Computed values

[rigid-ion Morse (force field)] O8Si3Sn in Cmmm, orthorhombic, uniaxially strained by -1.6% along [001]: atomic volume = 9.1 A^3/atom
[GGA-PBEsol] MoO2SSr in P4/mmm, tetragonal: atomic volume = 15.3 A^3/atom
[r2SCAN+D3(BJ)] S3Sb4Te3 in C2/m, monoclinic: atomic volume = 29.2 A^3/atom
[GGA-PBEsol] strontium carbide-I: atomic volume = 18.7 A^3/atom [experiment: volume = 19.09 Å³/atom (diffraction)]
[GGA-PBEsol] Hf2S7SeSn2 in Cm, monoclinic: atomic volume = 23.1 A^3/atom
[r²SCAN] AlGa2In2P5 in R3m, rhombohedral, biaxial ε_∥ = -2.4%, (0001) plane: atomic volume = 21.6 A^3/atom
[LDA] ZnSiN2 in P21/c, -1.5% biaxial strain in the (001) plane: atomic volume = 10.4 A^3/atom
[Tersoff (force field)] wurtzite SiGe in P63mc, +1.2% uniaxial strain along [11-20]: atomic volume = 21.4 A^3/atom